Computed values

Within SevenNet-0 (machine-learned potential), NaSeO₂F (P2₁/m, No. 11) is found to have a ΔE_f of -1.51 eV per atom. Within DD-PBE0, zircon-type lutetium orthovanadate (I4₁/amd, No. 141) (uniaxially strained by +0.5% along [110]) is found to have a calculated lowest direct bandgap of 4.941 eV. Experimentally, unstrained LuVO4 (I41/amd) has a band gap of 3.87 eV (luminescence excitation spectra).